DFT results

crystal & symmetry & system & functional & remark & computed E$_{gap}$ [eV] & measured \\
\hline
Al6P5As & Pmm2 & on the lattice of Ga6P5As & HSE & - & 2.01 & - \\
KLiMgS2 & I-4m2 & - & HSE & - & 4.20 & - \\
Hg$_{2}$Cd$_{3}$Se$_{5}$ & R3m & (10-10) in-plane biaxial strain of +1% & CAM-B3LYP+SOC & - & 2.71 & - \\
GaSc$_{2}$Y$_{2}$N$_{5}$ & Immm & fixed Y$_{2}$Sc$_{2}$InN$_{5}$ cell & HSE & - & 1.55 & - \\
zinc-blende cadmium selenide & - & - & HSE & - & 1.49 & band gap 1.7 eV (sphalerite, 300 K, direct) \\
Ge$_{2}$Zn$_{3}$O$_{5}$ & Cm & - & HSE & - & 3.17 & - \\
Zr$_{3}$Lu & P4/mmm & - & HSE & - & 0.00 & - \\
SrZn2F6 & P-31m & - & GLLB-SC & - & 8.61 & - \\
AlGa$_{2}$In$_{2}$As$_{5}$ & I-4m2 & - & optB88-vdW & doubtful: the gap is so narrow that the bands may be crossed or inverted & 0.09 & - \\
SiSe$_{2}$F$_{5}$ & C2/m & strained +0.75% in shear between [100] and [010] & HSE06+D3(BJ) & - & 0.00 & - \\
vanadium diselenide & Pbca & - & GGA-PBEsol & - & 0.00 & - \\
TaNi5 & F-43m & -2.4% uniaxial strain along [111] & r²SCAN & - & 0.00 & - \\
Ga$_{5}$PAs$_{4}$ & I-4m2 & (001) in-plane biaxial strain of +1.6% & DD-RSH-CAM & - & 1.30 & unstrained Ga5PAs4 (alloy, F-43m): band gap 1.62 eV (300 K) \\
aluminum monoxide & Immm & fixed GaO cell & DD-r2SCANH & - & 4.13 & - \\
cobalt monoboride & Pnma & (010) in-plane biaxial strain of -3% & r²SCAN & - & 0.00 & unstrained CoB (Pnma): band gap 0 eV (a metal, no gap) \\
MgNiTh2N4 & Pmm2 & - & HSE12s & doubtful & 1.71 & - \\
W$_{2}$VHf & Cmmm & fixed NbVW$_{2}$ cell & HSE & - & 0.00 & - \\
InCaO$_{2}$Cl & C2/m & - & PBEsol+D3(BJ) & - & 2.83 & - \\
CdFrCl$_{3}$ & Pm-3m & - & r2SCAN+SOC & - & 2.44 & - \\
LiVCoAl & F-43m & - & TASK & - & 0.50 & - \\
CuPt$_{3}$Ca$_{2}$ & R-3m & - & vdW-DF3-opt2 & - & 0.00 & - \\
AuYO$_{2}$ & R-3m & - & HSE & - & 3.55 & - \\
CdNaRbTe$_{2}$ & I-4m2 & - & mBEEF & - & 1.63 & - \\
HgAgCuGeS$_{3}$Te & P1 & - & rVV10 & - & 0.00 & - \\